DFT results

| Formula | Symmetry | System | Functional | Remark | Result | measured |
|---|---|---|---|---|---|---|
| TlCd8Rh15O32 | R-3m, #166 | - | DFT (r2SCAN) | - | net magnetic moment μ 0.00 μB/atom | - |
| AlN (dopant: Mg, doping density: 10^15.6/cm³, growth: 750 °C at anion share 1) | - | - | Our DFT code (r²SCAN) | - | E_F(300 K) 0.295 eV; acceptor level above the valence band maximum 0.309 eV; dopant chemical potential relative to saturation -0.495 eV | - |
| SrCu2GeS4 | I222 | - | DFT (r2SCAN) | - | theoretical density 4.10 g/cm3 | SrCu2GeS4 (trigonal): density = 4.12 g/cm³ (from lattice parameters, X-ray) |
| Ti3As2S6 | R-3m, #166 | - | DFT (r2SCAN) | - | theoretical density 3.44 g/cm3; signed distance to the hull of all other phases (positive above) 4 meV/atom; cohesive energy E_c 4.63 eV/atom; electronic density of states at the Fermi level N(E_F) 0.08 per eV per atom | - |
| silicon containing 3×10¹³ gallium atoms/cm³ and strained by +0.32% | - | - | effective-mass theory with HSE06 parameters and dopant level | the next with an even envelope | separation from the next energy level 23.2 meV | - |
| NaSnN (10-11) | P63mc, #186 | - | r²SCAN+rVV10 | may be polar | E_surf 1.00 J m⁻² | - |
| TbThAl6 | P-6m2 | - | DFT (r2SCAN) | - | theoretical density 5.60 g/cm3; signed distance to the hull of all other phases (positive above) 2 meV/atom; electronic density of states at the Fermi level N(E_F) 0.16 per eV per atom | - |
| Sc–V_O pair (threefold O site) in HfO2 at Δμ(O) = −3 eV | - | - | hybrid DFT (HSE06) | - | thermal ionization energy of the first trapped electron 1.73 eV; E_relax for the first trapped electron 1.18 eV; U (correlation energy) 0.617 eV; E_bind 0.913 eV | - |
| AgCuAl2Te4 | I-4, #82 | - | HSE06+D3 | - | computed minimum direct band gap 2.32 eV; theoretical density 5.51 g/cm3; signed distance to the hull of all other phases (positive above) 6 meV/atom | - |
| H–Si–NH–Si–OH dimers | - | - | VASP (PBE, initial state) | - | ΔE_B(O 1s) 0.07 eV; Si 2p core-level shift of the left atom 0.20 eV | - |
| YPdAl2 | Cmcm, #63 | - | DFT (r2SCAN) | - | net magnetic moment μ 0.00 μB/atom | - |
| ZrSeS | C2/m | (10-1) surface | r²SCAN+rVV10 | - | E_surf 0.25 J m⁻² | - |
| scandium aluminate (ScAlO3) | P63/mmc, #194 | - | evGW0 | - | computed bandgap 7.47 eV | - |
| chalcostibite-type copper antimony diselenide | - | - | DFT (r2SCAN) | - | formation energy from the elements -0.17 eV/atom | formation enthalpy = -98.49 kJ/mol (powder, 298 K, EMF) |
| Nb3Rh2Bi2 | I4/mmm, #139 | - | r²SCAN+rVV10 | - | formation energy from the elements -0.12 eV/atom | - |
| 10^20 cm⁻³ B-doped Si after growth at 900 °C in 10^−2.5 bar of hydrogen followed by an anneal at 400 °C | - | - | Our DFT code (r²SCAN) | - | log10 of the hole concentration in cm⁻³ 20.00; dopant chemical potential relative to saturation 0.159 eV | - |
| AgCdInS3 | R3m | - | DFT (r2SCAN) | - | net magnetic moment μ 0.00 μB/atom | - |
| Li4Pd3H3 (001) | P4/mmm, #123 | - | DFT (r2SCAN) | - | E_surf 0.33 J m⁻² | - |
| Tl2MoO6 | I-42m | - | r²SCAN+U | - | computed minimum direct band gap 0.84 eV | - |
| KTa2AsS2 | P63/mmc, #194 | - | r²SCAN+rVV10 | - | net magnetic moment μ 0.00 μB/atom | - |
| Y2Os5B4 | Fmmm, #69 | - | DFT (r2SCAN) | - | net magnetic moment μ 0.00 μB/atom | - |
| NdAl3C3 | P63/mmc | - | DFT (r2SCAN) | - | formation energy from the elements -0.30 eV/atom | - |
| ZnTe, doped with 10^19.2 cm⁻³ As, grown at 900 °C with anion share 0.1 and 10^0 bar of hydrogen, annealed at 375 °C | - | - | Our DFT code (r²SCAN) | - | log10 of the hole concentration in cm⁻³ 19.20; base-10 logarithm of the compensating charge per cubic centimeter 14.13; dopant chemical potential relative to saturation -0.601 eV | - |
| LiYTe2 | P-3m1, #164 | - | r²SCAN+rVV10 | - | cell volume per atom 28.5 Å^3/atom | - |
| L12 Hf3Al | - | - | DFT (PBE) | - | net magnetic moment μ 0.00 μB/atom | - |
| C: diamond with 1 N, 2 Si and 1 H added, and 4 C removed, in charge state −1, structure b7c036 | - | - | Our DFT code (PBEsol) | - | E − E_initial -0.46 eV | - |
| knock-on displacement of In in InAs at a strain of −2.5% | - | - | DFT (PBEsol) | - | defect-pair relaxation volume -18.6 Å3 | - |
| ThNi5 (10-11) | P6/mmm, #191 | - | DFT (PBE) | - | E_surf 1.99 J m⁻² | - |
| potassium azide (KN3) | Pa-3, #205 | - | r²SCAN+rVV10 | - | cell volume per atom 18.6 Å^3/atom | KN3 (I4/mcm): volume = 16.62 Å³/atom (diffraction) |
| LaY[Co(CN)6]2 framework at an applied strain of −0.5% | - | - | Our DFT code (PBE-D3) | - | bulk modulus 18.5 GPa; H2 binding energy (BE) 12.5 kJ mol⁻¹; maximum diameter of a sphere that can be included 3.95 Å | - |
| Cs4GeO4 | C2/c, #15 | - | B3LYP | - | computed minimum direct band gap 4.27 eV; theoretical density 4.77 g/cm3 | - |
| RbLiZnO2 | C2/m, #12 | - | DFT (r2SCAN) | - | theoretical density 4.62 g/cm3; signed distance to the hull of all other phases (positive above) -25 meV/atom; cohesive energy E_c 3.58 eV/atom | - |